Calculated properties

Within rev-vdW-DF2, PbSSeSn (Pm) ((001) biaxial strain, ε = -2%) is found to have a hole effective mass (harmonic mean over directions) of 0.344 m0, an E(ε) − E(0) of 6.228 meV atom⁻¹ and a mean in-plane stress σ_∥ (positive = tensile) of -1.858 GPa.
Within HSE06, RuCo3N (C2) is found to have a calculated band gap of 0.00 eV.
Hf5CN4 (I4/m) was studied in PBE, where its density equals 13.41 g/cm³, its mean nearest-neighbour distance equals 2.266 Å, its unit cell dimension a equals 7.220 Å, its unit-cell edge length c equals 4.564 Å and its mean Hf-site bond distance (CN = 6) equals 2.283 Å.
CoO2Zn (P3m1) (-3% biaxial strain parallel to (0001), zero out-of-plane strain) was studied in PET-OMat-S (machine-learned potential) (remark: not the ground state), where its E(ε) − E(0) equals 21.18 meV atom⁻¹ and its mean in-plane stress σ_∥ (positive = tensile) equals -9.366 GPa.
geikielite (magnesium metatitanate) was studied in rigid-ion Morse (force field), where its average volume per atom equals 10.6 Å^3/atom. Experiment gives MgTiO3 (R-3) a volume of 10.26 Å³/atom (diffraction).
Within r2SCAN, BaH2GeO4 (I-42d) is found to have an average electron effective mass of 0.43 m0.
Within PBE, ordered Sc0.4In0.4Al0.2N (R3m) (+1.6% biaxial strain parallel to (0001), zero out-of-plane strain) is found to have a calculated direct band gap of 1.639 eV.
Within PBE, ZrTa2Ge2Si4 (C2) is found to have a density of states within about 0.2 eV of the Fermi energy of 0.230 states/eV per atom.
CoFeSi4 (R-3m) was studied in r2SCAN, where its density of states within about 0.2 eV of the Fermi energy equals 0.552 states/eV per atom.
Within rev-vdW-DF2, germanium monotelluride (GeTe) (F-43m) is found to have a formation energy from the elements of 0.22 eV/atom. Measurements on GeTe (R3m) find a formation enthalpy of -49.6 kJ/mol (at 298 K).
Within PBE, In4As2NSb (Pm) is found to have an average volume per atom of 27.1 Å^3/atom.
beta-elemental tin ((001) biaxial strain, ε = +2%) was studied in PBEsol+SOC, where its density of states within about 0.2 eV of the Fermi energy equals 0.526 states/eV per atom and its ⟨v_F⟩ equals 11.83 10⁵ m/s.
Within MACE-MPA-0 (machine-learned potential), Al3Ga2N6Y (Cm) (remark: without LO-TO splitting) is found to have an ω_max(Γ) of 776 cm⁻¹.
HfZr3O8 (P-42m) (-1% biaxial strain in the (001) plane) was studied in LDA, where its average volume per atom equals 10.6 Å^3/atom.
Within PBEsol, GeP2Yb (P3m1) (at 4 GPa) is found to have a density of 6.639 g/cm³, a mean nearest-neighbour distance of 2.509 Å, a smallest first-neighbour distance of phosphorus of 2.384 Å, a longest P bond length in the first coordination shell of 2.625 Å and a volume change of -18.77 %.
AsBi3Nb2Ta2 (C2) was studied in PET-OMAD-S (machine-learned potential), where its average volume per atom equals 21.1 Å^3/atom.
In2Al3NSb4 (R3m) was studied in PET-MAD-S 1.6 (machine-learned potential), where its average volume per atom equals 27.4 Å^3/atom.
Within PBE, ordered ScIn0.5Ga0.5O3 (P-3m1) (+0.75% [0001] uniaxial strain) is found to have a wavenumber of the lowest-lying optical phonon at the Brillouin zone centre (negative if imaginary) of 60.84 cm⁻¹, an average high-frequency dielectric constant of 4.795 and a polarization-averaged long-wavelength refractive index of 2.190.
Within SevenNet-0 (machine-learned potential), O6Pb2RuZr (Pmm2) is found to have a wavenumber of the lowest-lying optical phonon at the Brillouin zone centre (negative if imaginary) of -103.6 cm⁻¹.
Within r2SCAN, a sheet of Hf2Zr3S10 (-2.4% biaxial strain in its plane) is found to have a conduction band minimum below the vacuum level of 5.32 eV.
Within PBEsol, hexagonal rubidium magnesium trifluoride (P63/mmc) ((0001) biaxial strain, ε = +2.4%) is found to have an ε_zz (z normal to the (0001) plane) of -1.289 %.
Within PBEsol, ordered Mg0.5Zn0.5O (R3m) (at 2 GPa) is found to have a hole effective mass (harmonic mean over directions) of 0.783 m0.
GeNi2PtSi2 (Pm) was studied in SCAN, where its density of states within about 0.4 eV of the Fermi energy equals 0.268 states/eV per atom.
CCr6Cu2N (Fm-3m) ((111) biaxial strain, ε = +2.4%) was studied in PBEsol, where its average volume per atom equals 10.8 Å^3/atom.
Within MACE-MPA-0 (machine-learned potential), ordered In0.6Ga0.4P0.8As0.2 (R3m) is found to have a formation energy from the elements of -0.28 eV/atom.
cubic perovskite rubidium lead triiodide was studied in revPBE, where its stiffness matrix element C44 equals 3.22 GPa, its isotropic Poisson ratio (VRH) equals 0.304, its longitudinal wave velocity of the polycrystalline aggregate equals 2.240 km/s, its transverse elastic wave velocity in the polycrystal equals 1.188 km/s and its elastic Debye temperature θ_D equals 104.1 K.
A two-dimensional (2D) nanosheet of ReSeTe was studied in r2SCAN (remark: doubtful), where its work function φ equals 3.69 eV.
Within MACE-MPA-0 (machine-learned potential), NiPdPt2Si4 (Pm) is found to have a polycrystalline shear modulus in the Voigt-Reuss-Hill approximation of 68.30 GPa and an E_Hill of 180.6 GPa.
Within r2SCAN+rVV10, C2FeMnO6 (R-3) is found to have a highest spin magnetic moment among all atomic sites of 4.253 μB.
sodium metaborate (NaBO2) (P21/c) was studied in HSE06, where its calculated direct band gap equals 5.957 eV.
Within PBEsol, AgI3Na2 (P-3m1) (+1.6% biaxial strain parallel to (0001), zero out-of-plane strain) is found to have a wavenumber of the lowest-lying optical phonon at the Brillouin zone centre (negative if imaginary) of 37.28 cm⁻¹.
WMoS3Te (P3m1) (+2.25% shear strain between [1-100] and [0001]) was studied in PBE+D3(BJ), where its hole effective mass (harmonic mean over directions) equals 0.844 m0, its E(ε) − E(0) equals 0.691 meV atom⁻¹ and its shear stress component equals 0.530 GPa.